{"compound": "La₂Rh₂SiGeN₂", "space_group": "Imma, No. 74", "method": "r2SCAN meta-GGA", "volume [Å³/atom]": 16.9}
{"compound": "Hf-Rh-Fe-Al compound Hf₃RhFe₂Al₃", "space_group": "P-62m, No. 189", "method": "r2SCAN+rVV10", "volume [Å³/atom]": 15.6}
{"compound": "thallium sulfide (Tl₂S)", "space_group": "P-3m1, No. 164", "measured": "volume = 28.71 Å³/atom (diffraction)", "method": "MS2", "remark": "doubtful: it relaxed to a cell whose proportions differ from the given one's by over 8%", "volume [Å³/atom]": 29.1}
{"compound": "strontium zirconium antimonide (SrZrSb)", "space_group": "I4/mmm, No. 139", "system": "+3.6% biaxial strain in the (001) plane", "method": "DFT (PBEsol)", "volume [Å³/atom]": 29.7}